Computed values

formula, symmetry, case, functional, remark, computed band gap [eV], lab value
Pb4Lu2O7, "P2_1, #4", -, DFT (r2SCAN), -, 2.44, -
RbPrSe4, "P4/nbm, #125", -, r2SCAN+rVV10, 4f levels left out, 0.86, -
Be2Si2As3P, "C2, #5", -, G0W0 with spin-orbit coupling, -, 1.82, -
As2Te2Se, "P2_1/c, #14", -, r2SCAN+rVV10, -, 0.64, As2Te2Se (amorphous): optical gap 1.2 eV (absorption gap extrapolated to 0 K)
Cs2AlRe(CN)6, Fm-3m, -, DD-r2SCANH with spin-orbit coupling, -, 4.67, -
La2Ti2O7, P21, -, hybrid DFT (HSE06), -, 4.48, band gap 3.8 eV (monoclinic perovskite)
HgCdZn2S4, "I-42m, #121", -, an optimally tuned hybrid with spin-orbit coupling, -, 2.45, -
InSbSe3, Pnma, -, HSE06+D3, -, 1.49, band gap 0.92 eV (optical measurement)
AgInSe2, Cmmm, -, r2SCAN+rVV10, -, 0.20, AgInSe2 (I-42d): band gap 1.18 eV
AsP4, "Cmc2_1, #36", -, HSEsol, -, 1.98, -
PdH, Fm-3m, -, DFT (r2SCAN), -, 0.00, "band gap 0 eV (a metal, no gap)"
Zn2GeSiAs4, "P222_1, #17", -, hybrid DFT (HSE06), -, 1.41, -
ScInSe2, "R-3m, #166", -, evGW0, -, 0.96, -
Nb4Fe5Sb4, "P-43m, #215", -, DFT (r2SCAN), -, 0.00, -
ScBO3, "R32, #155", -, hybrid DFT (HSE06), -, 6.44, -
CoRhSi4, "I4_1/amd, #141", -, DFT (r2SCAN), -, 0.00, -
AlSbTeS2, "Cmc2_1, #36", -, optB88-vdW, -, 1.17, -
KTi2SbO6, "Pmm2, #25", -, DFT (r2SCAN), -, 2.90, -
GeO(SeO3), Pnma, -, hybrid DFT (HSE06), -, 4.40, -
LiScP2S6, "P-31c, #163", -, HSE06+D3, -, 2.93, -
wurtzite HgSe, "P6_3mc, #186", spin polarization neglected, HSE06+D3, -, 0.00, HgSe (F-43m): band gap 0.0 eV (zero-gap material)
LiInTe2, Pna21, -, GW (G0W0@r2SCAN), -, 2.78, "LiInTe2 (chalcopyrite, I-42d): band gap 1.46 eV"
Sr2PaP3, "C2/m, #12", -, r2SCAN+rVV10, -, 1.22, -
ZrCuPS, "P3m1, #156", -, HSE06 with spin-orbit coupling, -, 0.53, -